Calculated properties

[PBE+D3(BJ)] Mo3SnS8 in Pmm2, +1.2% biaxial strain in the (010) plane: V/N = 18.9 Å³/atom
[GGA-PBE] Cu3Au-type InPt₃, -1.6% biaxial strain in the (111) plane: V/N = 16.4 Å³/atom [measured: unstrained InPt3 (Pm-3m): volume 15.86 Å³/atom (diffraction)]
[MACE-MPA-0 (machine-learned potential)] CoFe₂Mn in R3̄m, No. 166, +2% uniaxial strain along [11-20]: V/N = 11.2 Å³/atom
[GGA-PBE] Al₃FeY₁₀ in P6₃/mmc, No. 194: V/N = 26.9 Å³/atom
[GGA-PBEsol] CuPt-ordered In₀.₅Ga₀.₅P: V/N = 22.7 Å³/atom
[PET-OMAD-S (machine-learned potential)] monoclinic indium germanate, -1% uniaxial strain along [001]: V/N = 13.0 Å³/atom [measured: unstrained In2Ge2O7 (C2/m): volume 12.73 Å³/atom (300 K, diffraction)]
[DFT-LDA] CuAsF4 in R-3m: V/N = 11.5 Å³/atom
[PET-OMAD-S (machine-learned potential)] Hg₂MgS₂Se in P3m1, No. 156: V/N = 25.5 Å³/atom
[PET-OMAD-S (machine-learned potential)] ordered In₀.₅Al₀.₅N in R3m, No. 160, -0.8% uniaxial strain along [0001]: V/N = 12.9 Å³/atom
[GGA-PBE] Ir₂O₈RuTi in Cmm2, No. 35, -1.6% uniaxial strain along [010]: V/N = 10.8 Å³/atom
[GGA-PBEsol] MnB₂ (manganese diboride) in P6/mmm, No. 191: V/N = 7.4 Å³/atom [measured: volume 7.93 Å³/atom (diffraction)]
[GGA-PBE] AlCo₂Ta in P4/mmm, No. 123: V/N = 12.9 Å³/atom
[PET-OMat-S (machine-learned potential)] CrF₆K₂Mg in I4/mmm, No. 139, at 5 GPa: V/N = 13.4 Å³/atom
[PBEsol+SOC] rock-salt rubidium fluoride: V/N = 22.0 Å³/atom [measured: volume 22.43 Å³/atom (diffraction)]
[revPBE+D3(BJ)] bromellite (beryllium oxide): V/N = 6.9 Å³/atom [measured: volume 6.90 Å³/atom (diffraction)]
[GGA-PBEsol] Ag₃InNi₂ in P6̄m2, No. 187, +1% biaxial strain in the (0001) plane: V/N = 15.5 Å³/atom
[GGA-PBEsol] YGaN2 in R-3m: V/N = 11.8 Å³/atom
[GGA-PBE] Nb2MnC2 in P4/mbm: V/N = 11.1 Å³/atom
[r²SCAN] CoNiPt in I4mm, No. 107: V/N = 12.4 Å³/atom
[CHGNet 0.3.0 (machine-learned potential)] ZrNb3C4 in R-3m, +2% biaxial strain in the (0001) plane: V/N = 12.0 Å³/atom
[PET-OMat-S (machine-learned potential)] CoGe₂HfSi₂ in C2, No. 5, at 5 GPa: V/N = 14.8 Å³/atom
[DFT-LDA] ordered Ta₀.₅Nb₀.₅Ru₃ in P4/mmm, No. 123, -1.6% biaxial strain in the (001) plane: V/N = 13.8 Å³/atom
[DFT-LDA] NaBiO₃ (sodium bismuthate) in R3c, No. 161: V/N = 12.8 Å³/atom [measured: NaBiO3 (R-3): volume 14.31 Å³/atom (diffraction)]
[DFT-LDA] CoMnP in Pnma, No. 62: V/N = 10.4 Å³/atom [measured: volume 11.64 Å³/atom (diffraction)]